{"formula": "rock-salt LaSb", "xc": "PET-OMAD-S (machine-learned potential)", "V/N [Å³ per atom]": 34, "experimental value": "volume = 34.17 Å³/atom (diffraction)"}
{"formula": "double perovskite Cs₂AgInBr₆", "sg": "Fm3̄m, no. 225", "xc": "PBEsol", "V/N [Å³ per atom]": 33}
{"formula": "3C-SiC", "case": "at 10 GPa", "xc": "Tersoff (force field)", "V/N [Å³ per atom]": 10, "experimental value": "SiC (F-43m) at ambient pressure: volume = 10.35 Å³/atom (diffraction)"}
{"formula": "hcp Zn", "sg": "P6₃/mmc, no. 194", "case": "at 5 GPa", "xc": "BLYP", "V/N [Å³ per atom]": 15, "experimental value": "Zn (P63/mmc) at ambient pressure: volume = 15.21 Å³/atom (diffraction)"}
{"formula": "ordered Nb₀.₅Ta₀.₅W", "sg": "Cmm2, no. 35", "xc": "PBEsol", "V/N [Å³ per atom]": 17}
{"formula": "CsCl-type MgRh", "xc": "MACE-MPA-0 (machine-learned potential)", "V/N [Å³ per atom]": 15, "experimental value": "volume = 14.88 Å³/atom (diffraction)"}
{"formula": "A-La₂O₃", "case": "at 2 GPa", "xc": "PBEsol", "V/N [Å³ per atom]": 16, "experimental value": "La2O3 (Ia-3) at ambient pressure: volume = 18.62 Å³/atom (diffraction)"}
{"formula": "W₂Al₃", "sg": "I4/mmm, no. 139", "xc": "LAK", "V/N [Å³ per atom]": 16}
{"formula": "Ge₂Si", "sg": "I4₁/amd, no. 141", "case": "+1% biaxial strain in the (001) plane", "xc": "PBE", "V/N [Å³ per atom]": 23}
{"formula": "ZnAl2S4", "sg": "Fd-3m", "xc": "PET-OMAD-S (machine-learned potential)", "V/N [Å³ per atom]": 18, "experimental value": "volume = 17.88 Å³/atom (diffraction)"}
{"formula": "MoNb₂N₃", "sg": "P6̄m2, no. 187", "xc": "r2SCAN", "V/N [Å³ per atom]": 11}
{"formula": "K₄Cl₃F", "sg": "Pm3̄m, no. 221", "xc": "PBEsol", "V/N [Å³ per atom]": 28}